Calculated properties

FeB (iron boride) (Pnma), FM spin arrangement / PW91 (remark: doubtful: it includes the strain energy of another functional's geometry) / formation enthalpy -0.3 eV atom⁻¹ [lab value: FeB (orthorhombic, Pnma): formation enthalpy = -71.2 kJ/mol]
Al4As3Bi (P3m1) / AM05 / formation enthalpy -0.2 eV atom⁻¹
L12-ordered PtFe3 / DFT-PBE / formation enthalpy -0.1 eV atom⁻¹
BVO4 (Cmmm) / TPSS (remark: doubtful: it includes the strain energy of another functional's geometry) / formation enthalpy -1.7 eV atom⁻¹
ordered SrHf0.5Zr0.5O3 (Amm2) / DFT-PBE (remark: doubtful: it includes the strain energy of another functional's geometry) / formation enthalpy -3.3 eV atom⁻¹
HfSiO4 (R-3m) / MACE-MPA-0 (machine-learned potential) / formation enthalpy -3.2 eV atom⁻¹ [lab value: HfSiO4 (I41/amd): formation enthalpy = -2050 kJ/mol (powder, 298 K, drop solution calorimetry)]
CoCu intermetallic (P-6m2) / DFT (LDA) / formation enthalpy 0.2 eV atom⁻¹
cubic Laves phase LaAl2 (Fd-3m) / DFT-PBE / formation enthalpy -0.5 eV atom⁻¹ [lab value: formation enthalpy = -36 kcal/mol (298 K)]
ordered Cd0.4Hg0.4Zn0.2S (Imm2) / PBE+D3 / formation enthalpy -0.5 eV atom⁻¹
PtCu intermetallic (Pm-3m) / revPBE (remark: doubtful: it includes the strain energy of another functional's geometry) / formation enthalpy -0.1 eV atom⁻¹
TiFe2Co2Ni7 (P-4m2) / vdW-DF-cx / formation enthalpy -0.2 eV atom⁻¹
Li3Co2AuO6 (C2/m) / DFT-PBEsol / formation enthalpy -1.3 eV atom⁻¹
PbZn4S5 (lead zinc sulfide) (I4/mmm) / PET-OMat-S (machine-learned potential) / formation enthalpy -0.4 eV atom⁻¹
PbAl2HfO6 (P4/mmm) / MACE-MPA-0+D3(BJ) (machine-learned potential) / formation enthalpy -2.7 eV atom⁻¹
ZrNb3C2N2 (P-3m1), P-3m1-ordered, unlike-pair fraction 25% / DFT-PBEsol / formation enthalpy -1.1 eV atom⁻¹
MnCrTi2 (Fm-3m) / DFT (LDA) / formation enthalpy -0.1 eV atom⁻¹